Task: estimate the PBEsol+SOC result for MgSiSe3 (No. 148).
Answer: volume 21 A^3/atom

Q: What does r2SCAN meta-GGA give for zinc-blende cadmium(II) selenide ((110) biaxial strain, ε = -1%)?
A: The volume is 29 A^3/atom.
As measured, unstrained CdSe (P63mc) has a volume of 28.05 Å³/atom (diffraction).

Q: What does MS2 give for AlSc3O (No. 47)?
A: The volume is 17 A^3/atom.

Q: What does r2SCAN meta-GGA give for kesterite ZnAg2SiS4 (uniaxial strain ∥ [110]: +0.8%)?
A: The volume is 21 A^3/atom.

Task: estimate the PET-OMAD-S (machine-learned potential) result for GaZn2Zr (No. 123).
Answer: volume 16 A^3/atom

Q: What does WC give for CsYS2 (P63/mmc)?
A: The volume is 28 A^3/atom.

Q: What does r2SCAN+D3(BJ) give for SnTiS3Se (No. 6) (at a pressure of 2 GPa)?
A: The volume is 21 A^3/atom.

Q: What does DFT-LDA give for InSbS3 (No. 12)?
A: The volume is 23 A^3/atom.

Q: What does SevenNet-l3i5 (machine-learned potential) give for ordered Cs1.5Rb0.5PdTe2 (No. 5) (at a pressure of 4 GPa)?
A: The volume is 34 A^3/atom.

Q: What does AM05 give for Cs2ScBiTe4 (P2/m)?
A: The volume is 38 A^3/atom.

Task: estimate the DFT (PBEsol) result for ordered In0.5Ga0.5P0.5As0.5 (No. 160) ((0001) biaxial strain, ε = -1.5%).
Answer: volume 24 A^3/atom

Task: estimate the r2SCAN+SOC result for Pt5In (P-62m) (-1.6% biaxial strain in the (0001) plane).
Answer: volume 16 A^3/atom